1. LiSrP (space group P6<sub>3</sub>/mmc): DFT (r2SCAN) volume 22.2 Å³/atom
2. CsAuSb (space group Cmce): DFT (r2SCAN) volume 39.2 Å³/atom
3. calcite LuBO3 (space group R-3c): r2SCAN0 volume 11.2 Å³/atom [experiment: volume 11.31 Å³/atom (diffraction)]
4. Cs<sub>2</sub>CoCrS<sub>4</sub> (space group C2): r2SCAN+rVV10 volume 28.3 Å³/atom